DFT results

Co2 Gd1 Ge2 in I4/mmm, tetragonal by DFT (r2SCAN) → calculated band gap 0.00 eV
Cd1 Ge1 Li2 S4 in Pmn21, orthorhombic by the study of doping limits (r²SCAN, against HSE06's band edges) → n-type doping limit below the CBM 0.86 eV, p-type doping limit above the VBM 1.02 eV, max(n-type doping limit below CBM, p-type doping limit above VBM) 1.02 eV
Si1 Te1(010) slab in Cmc21, orthorhombic by r²SCAN+rVV10 → CBM depth below vacuum (semi-local functional) 4.02 eV, semi-local DFT ionization potential (IP) 4.68 eV
Zr4GaC2 in P63/mmc, (10-10) surface by DFT (r2SCAN) → specific surface energy 1.94 J m-2
Ba3 O9 Ru2 in R-3m, rhombohedral, neutral V_O, O-rich chemical potentials by DFT (r2SCAN) → formation energy 1.02 eV
Cd1 Mg5 S6 in C2/m, monoclinic, Sb_Mg by the study of a defect in HSE06 (with r²SCAN's lattice and size correction) → depth of the defect donor level from the conduction band edge (HSE06 hybrid functional) 0.08 eV, HSE06 acceptor ionisation energy of the defect, measured from the top of the valence band 2.99 eV, depth of the deepest CTL from the closest band edge (HSE06 hybrid functional) 0.50 eV
cubic SrVO3 in Pm-3m by DFT (PBEsol) → theoretical density 5.60 g cm⁻³, ΔE vs. competing phases -47 meV atom⁻¹, DOS at the Fermi level 0.31 per eV per atom
Ag2MgSiS4 in Pc, (010) surface by r²SCAN+rVV10 → ionization energy 6.05 eV
Pb1 S3 in P21/m, monoclinic, H_i by r²SCAN+rVV10, against HSE06's band edges → ionization energy of the deepest defect level, measured from the nearer band edge 0.24 eV, donor energy level below the bottom of the conduction band 0.24 eV, EA − EV 0.42 eV, formation energy of H_i⁺ at the VBM 0.57 eV
La3Ni3Al in Cmcm by DFT (r2SCAN) → atomic volume 21.5 Å^3/atom
Sr2ScIrO6 in C2/m by DFT (r2SCAN) → formation energy -2.64 eV per atom
stillwellite-type LaGeBO5 in P31, trigonal by DFT (r2SCAN) → atomic volume 12.2 Å^3/atom; vs experiment: volume = 12.23 Å³/atom (diffraction)